Computed values

According to LDA, Mo1 S2 Se4 V2 (space group P3m1) (remark: doubtful) has a cell volume per atom of 18.6 A^3/atom.

According to GGA-PBEsol, antiperovskite Sr3SnO (space group Pm-3m) (-3% biaxial strain in the (001) plane) has a cell volume per atom of 25.4 A^3/atom.

As measured, Zn2V2O7 (C2/m) at ambient pressure has a volume of 12.71 Å³/atom (diffraction). At the GGA-PBEsol level, α-Zn2V2O7 (space group C2/c) (at 4.5 GPa) shows a cell volume per atom of 11.6 A^3/atom.

In the lab, Ca1 O1 (Fm-3m) shows a volume of 13.97 Å³/atom (293 K, diffraction). At the HSE06 level, Ca1 O1 (space group Pm-3m) shows a cell volume per atom of 12.4 A^3/atom.

At the WC level, Bi1 C2 Y2 (space group I4/mmm) shows a cell volume per atom of 20.0 A^3/atom.

At the r²SCAN level, Ca1 Mg1 S2 (space group Pmmn) shows a cell volume per atom of 21.5 A^3/atom.

According to r2SCAN+D3(BJ)-ATM, Hf2VTe6 (space group C2/m) has a cell volume per atom of 30.2 A^3/atom.

Measurements on SiO2 (P3221) find a volume of 12.54 Å³/atom (diffraction). According to PBEsol+D3(BJ), beta-cristobalite SiO2 (space group I-42d) has a cell volume per atom of 14.4 A^3/atom.

At the GGA-PBEsol level, Ni2Co3RuSi4 (space group Fmm2) shows a cell volume per atom of 11.9 A^3/atom.

According to SevenNet-l3i5 (machine-learned potential), Hg2 K1 P1 Se4 (space group I222) (remark: doubtful: it relaxed to a cell whose proportions differ from the given one's by over 8%) has a cell volume per atom of 30.4 A^3/atom.

According to r²SCAN, Al2Si2O7 (space group P21/m) has a cell volume per atom of 10.2 A^3/atom.

At the GGA-PBEsol level, Co2 Fe1 Sn1 (space group P4/mmm) (under biaxial strain of +1.6% in the (001) plane) shows a cell volume per atom of 13.0 A^3/atom.

According to SevenNet-l3i5+D3(BJ) (machine-learned potential), Cd1 F6 Mg1 Rb2 (space group Fm-3m) (under biaxial strain of -1% in the (001) plane) has a cell volume per atom of 15.3 A^3/atom.

At the GGA-PBEsol level, Co2Ga2Ge (space group P-3m1) (-2% biaxial strain in the (0001) plane) shows a cell volume per atom of 13.0 A^3/atom.

At the rSCAN level, PtCoGeSi (space group P4mm) shows a cell volume per atom of 13.6 A^3/atom.

At the PET-MAD-S 1.6 (machine-learned potential) level, Pd2AuTl (space group P4/mmm) shows a cell volume per atom of 17.6 A^3/atom.

At the MACE-MPA-0 (machine-learned potential) level, Co3 Mo4 Ni1 Rh8 (space group Cm) (under biaxial strain of +2% in the (010) plane) shows a cell volume per atom of 13.9 A^3/atom.

At the CHGNet 0.3.0 (machine-learned potential) level, Hg4Se3Te (space group R3m) (-1% biaxial strain in the (0001) plane) shows a cell volume per atom of 32.2 A^3/atom.

Experimentally, unstrained Ti3Cu (P4/mmm) has a volume of 15.53 Å³/atom (diffraction). According to EAM (force field), Ti3Cu (space group Pm-3m) (+0.5% biaxial strain in the (110) plane) has a cell volume per atom of 16.5 A^3/atom.

According to HSE06, La2 Li1 Nb1 O6 (space group P2_1/c) (under biaxial strain of +1.2% in the (001) plane) has a cell volume per atom of 13.0 A^3/atom.

According to r²SCAN, Ga3 Nb4 (space group P6/mmm) (uniaxial strain ε = +0.5% along [1-100]) has a cell volume per atom of 16.4 A^3/atom.

According to r²SCAN, N3 Ti2 Zr1 (space group I4/mmm) (uniaxial strain ε = -0.75% along [110]) has a cell volume per atom of 10.5 A^3/atom.

At the GGA-PBEsol level, B2 In1 O6 Sr1 (space group R-3) shows a cell volume per atom of 12.4 A^3/atom.

At the GGA-PBEsol level, Al1 Au1 Sc1 (space group P-62m) shows a cell volume per atom of 18.0 A^3/atom.